Calculated properties

crystal	symmetry	system	functional	remark	result	measured
TaYN2O	Pmc21, #26	-	hybrid DFT (HSE06)	-	calculated largest energy gap near the Fermi level 2.401 eV; calculated HOMO-LUMO energy gap ΔEHL 2.401 eV	TaYN2O (alloy, Pnma): band gap 2.1 eV (diffuse reflectance)
Ti2ZrN2O3	C2/m, #12	C_N defect (next to 4 Ti), 1-in-12 replacement	hybrid DFT (HSE06)	-	calculated largest energy gap near the Fermi level 1.421 eV; calculated HOMO-LUMO energy gap ΔEHL 1.421 eV; net μ_spin per cell 1 μB; maximum local spin moment 0.507 μB	-
BaSr5O6	C2/m	S substituting for O (site 1 of 2), 1 in 18	DSH	-	calculated largest energy gap near the Fermi level 5.328 eV; calculated HOMO-LUMO energy gap ΔEHL 5.328 eV	-
Sn2Zn2P3Sb	C2, #5	-	r2SCAN+SOC	-	calculated largest energy gap near the Fermi level 0.608 eV; calculated HOMO-LUMO energy gap ΔEHL 0.608 eV	-
Zr2La2O5Te2	I4/mmm, #139	La_Zr (q = 0) defect, cell size N_atoms = 33	hybrid DFT (HSE06)	-	calculated largest energy gap near the Fermi level 1.697 eV; calculated HOMO-LUMO energy gap ΔEHL 0.000 eV	-
InNa3P2O8	C2/m, #12	N_O defect (site 3 of 3), 1-in-24 replacement	HISS	-	calculated largest energy gap near the Fermi level 3.961 eV; calculated HOMO-LUMO energy gap ΔEHL 3.961 eV; net μ_spin per cell 1 μB; maximum local spin moment 0.591 μB	-
Cs2BaCd2Se4	C2/m	-	GW (G0W0 from r2SCAN)	-	calculated largest energy gap near the Fermi level 2.678 eV; calculated HOMO-LUMO energy gap ΔEHL 2.678 eV	-
chalcopyrite CuBS2	-	Pt_B defect, 1-in-8 replacement	DFT (r2SCAN)	-	calculated largest energy gap near the Fermi level 1.378 eV; calculated HOMO-LUMO energy gap ΔEHL 0.073 eV	CuBS2 (I-42d): optical gap 3.61 eV (at an unstated temperature, by diffuse reflectance, on a powder)
CuAs7PS7Br	P21/c, #14	-	DFT (LDA)	-	calculated largest energy gap near the Fermi level 1.556 eV; calculated HOMO-LUMO energy gap ΔEHL 1.556 eV	-
Cd2Zn3S2Te3	R3m	neutral Zn interstitial, 30-atom cell	MS-PBEl	-	calculated largest energy gap near the Fermi level 0.864 eV; calculated HOMO-LUMO energy gap ΔEHL 0.864 eV	-
CrCaF5	C2/c, #15	Lu_Ca defect, 1-in-4 replacement	DFT (r2SCAN)	-	calculated largest energy gap near the Fermi level 1.844 eV; calculated HOMO-LUMO energy gap ΔEHL 0.017 eV	-
HgCdMgS3	Cm, #8	Zn_Hg defect (site 2 of 2), 1-in-4 replacement	optB88-vdW	-	calculated largest energy gap near the Fermi level 1.138 eV; calculated HOMO-LUMO energy gap ΔEHL 1.138 eV	-
Zn3Cd2MgO6	Pm, #6	Cu_Cd defect (site 1 of 2), 1-in-4 replacement	HISS	-	calculated largest energy gap near the Fermi level 2.598 eV; calculated HOMO-LUMO energy gap ΔEHL 2.598 eV; net μ_spin per cell 1 μB; maximum local spin moment 0.788 μB	-
SrCa2CuF8	P-1	neutral Cu interstitial, 36-atom cell	DD-r2SCANH	doubtful	calculated largest energy gap near the Fermi level 3.844 eV	-
Nb3Bi4LiO14	C2/c, #15	V_Bi (q = 0) defect (7-fold site), cell size N_atoms = 44	WC	doubtful	calculated largest energy gap near the Fermi level 0.976 eV	undoped Nb3Bi4LiO14 (C2/c): band gap 3.0 eV
CsCuBi2S4	P21/m	-	DFT-PBEsol	-	calculated largest energy gap near the Fermi level 0.418 eV; calculated HOMO-LUMO energy gap ΔEHL 0.418 eV	-